Crystal	Symmetry	Functional	Result	expt.
HgPrTlTe3	#160	r²SCAN+rVV10	ρ_calc 7.17 g/cc	-
NiCoMg	#38	r2SCAN	E_form -0.07 eV atom⁻¹	-
YbAlO3	Pnma	HSE06	average volume per atom 10.0 Å3/atom	-
BaRh2GeAs	I4mm	r2SCAN	ρ_calc 7.53 g/cc; energy relative to the most stable decomposition products -13 meV atom⁻¹; cohesive energy per atom 4.83 eV atom⁻¹; total DOS at the Fermi energy 0.44 per eV per atom	-
sodium iron trifluoride	#63	spin-polarised G0W0@HSE06 (with PBE+U's spin-orbit coupling added)	conduction band edge spin splitting (HSE06+G0W0 with SOC) 0.00 eV; Eg (HSE06+G0W0+SOC) 5.89 eV; onset of unoccupied d states measured from EC (G0W0+SOC, HSE06 starting point) 1.35 eV	-
CuRb2Cl3	#62	HSEsol	E_form -1.63 eV atom⁻¹	-
HfTl2S3	#11	HSE06	calculated energy gap 1.40 eV	-
BiInNa2	#225	r2SCAN	E_form -0.32 eV atom⁻¹	-
Ru7Sc4Si6	#229	r2SCAN	net spin moment 0.00 μB per atom	-
KAgPdF6	I-4	HSE06	calculated energy gap 3.48 eV	-
CdScLu	#194	r2SCAN	incompressibility 64 GPa	-
L12 Pt3Fe	#221	PBE	net spin moment 0.00 μB per atom	Fe0.25Pt0.75 (alloy, Fm-3m): saturation moment per atom 0.94 μB (4.2 K, magnetization)